DFT results

With r²SCAN, we obtain for MgRuPb2O6 (magnesium ruthenium lead oxide) in C2/m, no. 12 (remark: doubtful; without LO-TO splitting) a highest optical phonon frequency at Γ of 701 1/cm.
Calculations on CsOsF6 (cesium osmium fluoride) in R-3, no. 148 with vdW-DF-cx (remark: without LO-TO splitting) yield a highest optical phonon frequency at Γ of 652 1/cm.
With rVV10, we obtain for Cu2Ga2S3Se in Cm (remark: without LO-TO splitting) a highest optical phonon frequency at Γ of 348 1/cm.
With PET-OMat-S (machine-learned potential), we obtain for HfNiSi2 (hafnium nickel silicide) in Pmn21, no. 31 (remark: without LO-TO splitting) a highest optical phonon frequency at Γ of 398 1/cm.
With LDA, we obtain for L21 TiCu2Al (+1.6% biaxial strain parallel to (001), zero out-of-plane strain) (remark: without LO-TO splitting) a highest optical phonon frequency at Γ of 286 1/cm.
Calculations on BeMg2ZnSeTe3 in Amm2, no. 38 with PBEsol (remark: without LO-TO splitting) yield a highest optical phonon frequency at Γ of 451 1/cm.
With r²SCAN, we obtain for In4GaP3Sb2 in R3m, no. 160 ((11-20)-plane biaxial strain: -0.8%) (remark: without LO-TO splitting) a highest optical phonon frequency at Γ of 325 1/cm.
Calculations on Mg2SeTe in I-42d (-2.4% biaxial strain in the (001) plane) with r²SCAN (remark: without LO-TO splitting) yield a highest optical phonon frequency at Γ of 318 1/cm.
With HSE06, we obtain for β-MoGe2 (+1.6% strain along the [001] axis, no transverse cell relaxation) (remark: without LO-TO splitting) a highest optical phonon frequency at Γ of 268 1/cm.
Calculations on MgCdHg2Se4 in I-42m with LDA (remark: without LO-TO splitting) yield a highest optical phonon frequency at Γ of 285 1/cm.
With PBEsol, we obtain for Li2O (lithium oxide) in Fm-3m, no. 225 (+4.5% [111] uniaxial strain) (remark: without LO-TO splitting) a highest optical phonon frequency at Γ of 527 1/cm. Experimentally, unstrained Li2O (antifluorite, Fm-3m) has a highest zone-centre phonon of 520 cm⁻¹ (powder, Raman spectroscopy).
With PBEsol, we obtain for InGa3P2Sb2 in Pm, no. 6 (remark: without LO-TO splitting) a highest optical phonon frequency at Γ of 328 1/cm.